Computed values

When ilmenite-type MnGeO3 [R-3] is calculated with LAK, the average electron effective mass is 0.33 m_e.
We ran GFN1-xTB (tight binding) on In5GaP6 [P3m1] and found that its lowest Γ-point phonon frequency excluding acoustic modes (imaginary reported as negative) is 31.92 cm-1.
When antiferrodistortive TiSrO3 (-2% isotropic strain within the (001) plane) is calculated with GLLB-SC (remark: doubtful), the hole effective mass (harmonic mean over directions) is 2.061 m_e.
When L10 FePt [P4/mmm] is calculated with LDA, the N(E) within ~0.2 eV of E_F is 0.709 states/eV per atom, the Fermi-surface average of v_F is 4.651 10⁵ m/s, the spin polarization P close to the Fermi level is -36.04 % and the maximum local spin moment is 2.846 Bohr magnetons. Measurements on it find an ordered moment of 2.8 μB (for Fe, by neutron diffraction, on a bulk sample).
When Mg3Pb3S2Se4 [P4mm] is calculated with r2SCAN, the volume is 24.7 Å3/atom.
When CdPt3 [Pm-3m] (in the unit cell of Pt3Zn) is calculated with PBE, the N(E) within ~0.2 eV of E_F is 0.929 states/eV per atom.
We ran LDA on TiZrSr2O6 [P4/mmm] and found that its ΔH_f is -3.61 eV per atom.
When wurtzite CdS is calculated with AM05, the arithmetic mean of the Voigt and Reuss shear moduli is 16.78 GPa, the isotropic Young's modulus in the Voigt–Reuss–Hill (VRH) scheme is 45.80 GPa, the C11 is 81.43 GPa, the C12 is 48.41 GPa and the C13 is 40.60 GPa. Experiment gives it a shear modulus of 15 GPa, a Young's modulus of 45 GPa, a C11 of 81.6 GPa (hexagonal, single crystal), a C12 of 53.2 GPa (hexagonal, single crystal, constant electric field) and a C13 of 47.9 GPa (hexagonal, single crystal, 293 K, ultrasonic).
When antiperovskite Ca3SnO [Pm-3m] (+1.5% uniaxial strain along [001]) is calculated with PBE, the elastic strain energy is 1.258 meV atom⁻¹ and the longitudinal stress in uniaxial tension (+) or compression (−) is 1.311 GPa.
When a two-dimensional structure of SnTe is calculated with HSE06@PBE (remark: doubtful: the k-points may have missed a band edge, or a crossing of bands), the VBM depth below vacuum is 4.06 eV.
When SnIn6Au2 [P-3m1] (-2.4% isotropic strain within the (0001) plane) is calculated with r2SCAN, the lattice parameter a is 4.587 Å, the cell length c is 24.79 Å, the mass density is 8.835 g/cm3, the average nearest-neighbor distance is 2.868 Å, the d_min(Sn–first shell) is 2.975 Å and the distance from Sn to its farthest first-shell neighbor is 3.337 Å.
We ran r2SCAN on W2C [Pbcn] (remark: doubtful: it includes the strain energy of another functional's geometry) and found that its ΔH_f is -0.02 eV per atom. Experiment gives W2C (P-3m1) a formation enthalpy of -26.4 kJ/mol, or -0.0912 eV/atom (298 K).
When AlScO3 [R32] is calculated with PBEsol, the energy relative to the R3 phase is 3.51 meV atom⁻¹.
We ran PBEsol on cotunnite-type MgH2 and found that its volume is 8.1 Å3/atom. Experiment gives MgH2 (P42/mnm) a volume of 10.27 Å³/atom (diffraction).
When MnP-type NiSi [Pnma] (-2.4% isotropic strain within the (001) plane) is calculated with MACE-MPA-0 (machine-learned potential), the elastic strain energy is 12.02 meV atom⁻¹ and the average of the two in-plane principal stresses (tension taken as positive) is -6.820 GPa.
We ran PBE on PbMg2N2 [P-3m1] (on the lattice of CaMg2N2) (remark: doubtful: the gap is so narrow that the bands may be crossed or inverted) and found that its calculated smallest valence-to-conduction band gap at the same k-point is 0.220 eV.
When Ti3ZrO8 [Cm] (P = 5 GPa) is calculated with rigid-ion Morse (force field), the volume is 12.5 Å3/atom.
We ran PBE0 on 3C-SiC [F-43m] and found that its calculated smallest valence-to-conduction band gap at the same k-point is 6.448 eV. As measured, SiC (F-43m) has a smallest direct gap of 6.0 eV (cubic, 300 K).
When GaInS2 [P-6m2] (in the unit cell of InGaSe2) is calculated with PBE0@PBE, the calculated smallest valence-to-conduction band gap at the same k-point is 1.888 eV.
When β-tridymite SiO2 [P63/mmc] (uniaxial strain ε = +2.4% along [11-20]) is calculated with r2SCAN, the elastic strain energy is 4.631 meV atom⁻¹ and the longitudinal stress in uniaxial tension (+) or compression (−) is 3.830 GPa.
We ran LDA on PdCoTe4 [P2/m] (-2.4% equibiaxial strain in (001), other strain components zero) and found that its average nearest-neighbor distance is 2.514 Å, its d_min(Co–first shell) is 2.488 Å and its distance from Co to its farthest first-shell neighbor is 2.494 Å.
When Sn2CO2 [I-4m2] is calculated with PBE+D3(BJ), the lattice parameter a is 3.498 Å, the cell length c is 11.84 Å, the mass density is 6.454 g/cm3 and the average nearest-neighbor distance is 2.042 Å.
When a sheet of H2CdO2 (-2% biaxial strain in its plane) is calculated with r2SCAN, the VBM depth below vacuum is 4.56 eV.
We ran rev-vdW-DF2 on α-SnO [P4/nmm] and found that its calculated smallest valence-to-conduction band gap at the same k-point is 2.042 eV. In experiments on SnO (P4/nmm), the smallest direct gap is 2.27 eV.